Computed values

## Ga6As5Sb (space group Pm)
MACE-MPA-0+D3(BJ) (machine-learned potential) results
E<sub>f</sub>: -0.27 eV per atom

## CoPt<sub>3</sub>Fe<sub>12</sub> (space group P4/mmm)
TM results
DOS within ~0.4 eV of E<sub>F</sub>: 0.700 states/eV per atom
spin polarization near E<sub>F</sub>: -44.43 %
maximum spin magnetic moment on a single atom: 2.857 Bohr magnetons

## Ba<sub>2</sub>SbBr (space group R-3m)
PBEsol+D3(BJ) results
arithmetic mean of the Voigt and Reuss shear moduli: 15.15 GPa
polycrystalline Young's modulus (Hill): 38.66 GPa
second-order elastic constant C<sub>11</sub>: 63.38 GPa
second-order elastic constant C<sub>12</sub>: 20.40 GPa
second-order elastic constant C<sub>13</sub>: 26.93 GPa

## Ti<sub>2</sub>W<sub>5</sub> (space group Fmmm)
PET-OMat-S (machine-learned potential) results
arithmetic mean of the Voigt and Reuss shear moduli: 78.09 GPa
polycrystalline Young's modulus (Hill): 209.9 GPa
ν<sub>H</sub>: 0.344
v<sub>L</sub> (polycrystal): 4.700 km s⁻¹
speed of sound (shear waves, polycrystal): 2.292 km s⁻¹
Debye temperature derived from elastic moduli: 303.0 K

## wurtz-stannite Cu<sub>2</sub>HgSiSe<sub>4</sub>
hybrid DFT (HSE06) results
calculated E<sub>gap</sub>: 1.08 eV

## Nb3Ni2 (space group P63/mmc)
HISS results
calculated E<sub>gap</sub>: 0.00 eV

## LiRhSe2 (space group P-3m1), at 16 GPa
hybrid DFT (HSE06) results
average volume per atom: 14.9 Å^3/atom

## cubic calcium metasilicate perovskite, at 9 GPa
hybrid DFT (HSE06) results
average volume per atom: 8.8 Å^3/atom
lab value: CaSiO3 (P-1) at ambient pressure: volume = 13.36 Å³/atom (diffraction)

## NiW8 (space group I4/mmm)
MACE-MPA-0 (machine-learned potential) results
arithmetic mean of the Voigt and Reuss shear moduli: 95.64 GPa
polycrystalline Young's modulus (Hill): 260.1 GPa
second-order elastic constant C<sub>11</sub>: 384.2 GPa
second-order elastic constant C<sub>12</sub>: 274.7 GPa
second-order elastic constant C<sub>13</sub>: 251.2 GPa
second-order elastic constant C<sub>33</sub>: 462.9 GPa

## In<sub>6</sub>WO<sub>12</sub> (space group R-3), +2.4% uniaxial strain along [0001]
DFT (r2SCAN) results
hole effective mass m<sub>h</sub>* harmonically averaged over directions: 7.853 m_0
elastic strain energy: 4.083 meV atom⁻¹
tension-positive uniaxial stress: 4.503 GPa

## Co4Al3Si (space group P4/mmm)
DFT (LDA) results
remark: without LO-TO splitting
highest phonon wavenumber at q = 0 (without LO–TO splitting): 422 cm⁻¹

## CeMnFeGe<sub>2</sub> (space group I-4m2)
DFT-PBEsol results
maximum spin magnetic moment on a single atom: 2.361 Bohr magnetons